Formula; Symmetry; Theory; Remark; Result; experiment
cadmium gallium sulfide (CdGa2S4); Ama2; PET-MAD-S 1.6 (machine-learned potential); -; "arithmetic mean of the Voigt and Reuss shear moduli 20.70 GPa; VRH Young's modulus 53.46 GPa; highest phonon frequency at q = 0 for the cell used in the calculation 384.2 cm-1; Poisson's ratio from the Hill-averaged bulk and shear moduli 0.291; speed of sound (longitudinal, polycrystalline) 4.233 km s⁻¹; v_t (polycrystal) 2.296 km s⁻¹"; -
ScIn2AlN4; Pmmm; GGA-PBE; -; "arithmetic mean of the Voigt and Reuss shear moduli 108.8 GPa; VRH Young's modulus 273.2 GPa; highest phonon frequency at q = 0 for the cell used in the calculation 614.0 cm-1"; -
Ga4AlP4As; Cm; PET-OMat-S+D3(BJ) (machine-learned potential); -; "arithmetic mean of the Voigt and Reuss shear moduli 47.68 GPa; VRH Young's modulus 119.2 GPa; Poisson's ratio from the Hill-averaged bulk and shear moduli 0.250; hardness (Vickers, empirical estimate) 7.199 GPa; speed of sound (longitudinal, polycrystalline) 5.942 km s⁻¹; v_t (polycrystal) 3.430 km s⁻¹"; -
L10 CuNi; P4/mmm; r²SCAN; -; "arithmetic mean of the Voigt and Reuss shear moduli 69.49 GPa; VRH Young's modulus 186.6 GPa; Poisson's ratio from the Hill-averaged bulk and shear moduli 0.343; speed of sound (longitudinal, polycrystalline) 5.572 km s⁻¹; v_t (polycrystal) 2.725 km s⁻¹; elastic Debye temperature θ_D 411.7 K"; Cu0.5Ni0.5 (alloy, Fm-3m): Young's modulus = 200 GPa (film, homogeneous annealed foil, (111) texture, in-plane, microtensile test)
In3Ga2P3As2; Imm2; SevenNet-0 (machine-learned potential); -; "arithmetic mean of the Voigt and Reuss shear moduli 25.17 GPa; VRH Young's modulus 65.61 GPa"; -
RuCuAl4; R-3m; PET-MAD-S 1.6 (machine-learned potential); -; "arithmetic mean of the Voigt and Reuss shear moduli 42.75 GPa; VRH Young's modulus 113.9 GPa; C11 174.3 GPa; C12 89.58 GPa; C13 78.10 GPa; C33 180.7 GPa"; -
IrPtGe2; Pmn21; MACE-MPA-0 (machine-learned potential); -; "arithmetic mean of the Voigt and Reuss shear moduli 61.80 GPa; VRH Young's modulus 164.7 GPa"; -
ZnInGaTe4; I-4; PET-OMAD-S (machine-learned potential); -; "arithmetic mean of the Voigt and Reuss shear moduli 19.36 GPa; VRH Young's modulus 49.15 GPa; C11 54.35 GPa; C12 31.50 GPa; C13 25.48 GPa; C33 48.24 GPa"; -
CsTlClI; P4mm; GGA-PBEsol; -; "arithmetic mean of the Voigt and Reuss shear moduli 4.10 GPa; VRH Young's modulus 11.04 GPa; C11 23.47 GPa; C12 16.41 GPa; C13 3.71 GPa"; -
BiSb3Se2Te4; R3m; PET-MAD-S 1.6+D3(BJ) (machine-learned potential); -; "arithmetic mean of the Voigt and Reuss shear moduli 19.07 GPa; VRH Young's modulus 48.23 GPa; C11 67.91 GPa; C12 21.77 GPa; C13 22.33 GPa; C33 44.67 GPa"; -
ordered InTe0.5Se0.5; R3m; MACE-MPA-0+D3(BJ) (machine-learned potential); -; "arithmetic mean of the Voigt and Reuss shear moduli 10.92 GPa; VRH Young's modulus 27.93 GPa; C11 49.67 GPa; C12 17.64 GPa; C13 9.43 GPa; C33 27.59 GPa"; -
rock salt NaCl; Fm-3m; GGA-PBE; -; "arithmetic mean of the Voigt and Reuss shear moduli 14.65 GPa; VRH Young's modulus 36.63 GPa; C11 49.86 GPa; C12 11.78 GPa; C44 12.28 GPa; Poisson's ratio from the Hill-averaged bulk and shear moduli 0.251"; shear modulus = 14.76 GPa (rock salt, 300 K, Hill average from single-crystal constants, ultrasonic pulse), Young's modulus = 40.1 GPa, C11 = 48.7 GPa (single crystal, 298 K, adiabatic), C12 = 12.4 GPa (rock-salt, single crystal, 298 K), C44 = 12.8 GPa (cubic, single crystal, 298 K, adiabatic), Poisson's ratio = 0.252 (rock salt, 297 K, Hill average from single-crystal constants, resonance)
FePdAs2Se2; P21; MACE-MPA-0 (machine-learned potential); -; "arithmetic mean of the Voigt and Reuss shear moduli 58.85 GPa; VRH Young's modulus 148.6 GPa; Poisson's ratio from the Hill-averaged bulk and shear moduli 0.263; speed of sound (longitudinal, polycrystalline) 4.964 km s⁻¹; v_t (polycrystal) 2.817 km s⁻¹; elastic Debye temperature θ_D 358.9 K"; -
indium mononitride (InN); F-43m; AM05; -; "arithmetic mean of the Voigt and Reuss shear moduli 53.79 GPa; VRH Young's modulus 142.2 GPa; C11 171.1 GPa; C12 113.3 GPa; C44 81.48 GPa; Poisson's ratio from the Hill-averaged bulk and shear moduli 0.321"; -
Pb2SnSe2Te; I4/mmm; DFT-LDA; -; "arithmetic mean of the Voigt and Reuss shear moduli 29.83 GPa; VRH Young's modulus 75.90 GPa; C11 94.99 GPa; C12 60.56 GPa; C13 9.99 GPa; C33 148.2 GPa"; -
SrCaSbI; P4/mmm; GGA-PBEsol; doubtful; "arithmetic mean of the Voigt and Reuss shear moduli 16.97 GPa; VRH Young's modulus 43.20 GPa; C11 44.08 GPa; C12 32.56 GPa; C13 7.14 GPa; C33 108.9 GPa"; -
Li3Ga2AlO6; C2/m; MACE-MPA-0+D3(BJ) (machine-learned potential); -; "arithmetic mean of the Voigt and Reuss shear moduli 100.2 GPa; VRH Young's modulus 247.7 GPa"; -
Ti3VC2N2; R3m; PET-OMAD-S (machine-learned potential); -; "arithmetic mean of the Voigt and Reuss shear moduli 163.8 GPa; VRH Young's modulus 406.5 GPa; C11 473.2 GPa; C12 143.5 GPa; C13 170.8 GPa; C33 434.1 GPa"; -
TaNbC; P3m1; PET-MAD-S 1.6 (machine-learned potential); -; "arithmetic mean of the Voigt and Reuss shear moduli 94.39 GPa; VRH Young's modulus 249.6 GPa; C11 395.7 GPa; C12 137.2 GPa; C13 156.2 GPa; C33 416.3 GPa"; -
Al2InGa3P6; Cm; PET-MAD-S 1.6 (machine-learned potential); -; "arithmetic mean of the Voigt and Reuss shear moduli 44.52 GPa; VRH Young's modulus 111.8 GPa; highest phonon frequency at q = 0 for the cell used in the calculation 441.6 cm-1; excess enthalpy over a mechanical mixture of Cm InGaP2 and Cm AlGaP2 5.168 meV atom⁻¹"; -
dimagnesium silicide (Mg2Si); Fm-3m; GGA-PBE; -; "arithmetic mean of the Voigt and Reuss shear moduli 45.92 GPa; VRH Young's modulus 107.7 GPa; C11 117.0 GPa; C12 23.62 GPa; C44 45.40 GPa; Poisson's ratio from the Hill-averaged bulk and shear moduli 0.172"; shear modulus = 47.6 GPa (Voigt average from measured stiffnesses), Young's modulus = 120 GPa (antifluorite), C11 = 121 GPa (300 K), C12 = 22 GPa (single crystal, 298 K, adiabatic), C44 = 46.4 GPa (sound velocities), Poisson's ratio = 0.18
Cs2O6BrCl; Cm; MACE-MPA-0 (machine-learned potential); -; "arithmetic mean of the Voigt and Reuss shear moduli 6.03 GPa; VRH Young's modulus 15.45 GPa"; -
Ga4As3N; P-43m; PET-MAD-S 1.6 (machine-learned potential); -; "arithmetic mean of the Voigt and Reuss shear moduli 45.32 GPa; VRH Young's modulus 114.8 GPa; excess enthalpy over a mechanical mixture of F-43m GaAs and F-43m GaN 220.3 meV atom⁻¹; Poisson's ratio from the Hill-averaged bulk and shear moduli 0.266; hardness (Vickers, empirical estimate) 6.843 GPa; speed of sound (longitudinal, polycrystalline) 5.074 km s⁻¹"; -
Ti5NbN6; C2/m; MACE-MPA-0 (machine-learned potential); -; "arithmetic mean of the Voigt and Reuss shear moduli 149.8 GPa; VRH Young's modulus 376.0 GPa; Poisson's ratio from the Hill-averaged bulk and shear moduli 0.255; speed of sound (longitudinal, polycrystalline) 8.783 km s⁻¹; v_t (polycrystal) 5.037 km s⁻¹; elastic Debye temperature θ_D 779.6 K"; -